[PET-MAD-S 1.6 (machine-learned potential)] ZrV3Si4 (space group Pm, no. 6): bulk modulus B_0 = 164 GPa
[rev-vdW-DF2] ordered Sn0.5Ge0.5 (space group F-43m, no. 216): bulk modulus B_0 = 43 GPa
[PET-OMat-S (machine-learned potential)] L10 FePt (space group P4/mmm): bulk modulus B_0 = 251 GPa; vs experimental value: FePt (L1_0 tetragonal, P4/mmm): bulk modulus 231 GPa (300 K, high-pressure synchrotron powder XRD)
[MACE-MPA-0 (machine-learned potential)] K3Ta2NbO9 (space group P4/mmm): bulk modulus B_0 = 170 GPa
[PET-MAD-S 1.6 (machine-learned potential)] K4LiGaF8 (space group C2/m, no. 12): bulk modulus B_0 = 41 GPa
[PET-OMAD-S (machine-learned potential)] Y3Sc2InN6 (space group P3m1, no. 156): bulk modulus B_0 = 175 GPa
[GGA-PBEsol] YScInN3 (space group P3m1, no. 156): bulk modulus B_0 = 185 GPa
[PET-MAD-S 1.6 (machine-learned potential)] Sn2CGe (space group R3m, no. 160): bulk modulus B_0 = 71 GPa
[MACE-MPA-0+D3(BJ) (machine-learned potential)] Ga3Al2PAs4 (space group R3m, no. 160): bulk modulus B_0 = 83 GPa
[PBE+D3(BJ)] 2H-WSSe: bulk modulus B_0 = 62 GPa
[GGA-PBE] omega-phase Ti: bulk modulus B_0 = 118 GPa; vs experimental value: bulk modulus 107 GPa (equation of state from high pressure-temperature diffraction)
[GGA-PBEsol] CdS (space group Fm-3m, no. 225), on the lattice of MnS: bulk modulus B_0 = 249 GPa; vs experimental value: unstrained CdS (P63mc): bulk modulus 61.5 GPa
[GGA-PBE] SnGe2SiO8 (space group P2, no. 3): bulk modulus B_0 = 215 GPa
[MACE-MPA-0 (machine-learned potential)] NdLiOS (space group P4/nmm): bulk modulus B_0 = 77 GPa
[PW91] SnSi2C3 (space group P3m1, no. 156): bulk modulus B_0 = 168 GPa
[PET-OMat-S (machine-learned potential)] Co2CuAl2 (space group R3m, no. 160): bulk modulus B_0 = 128 GPa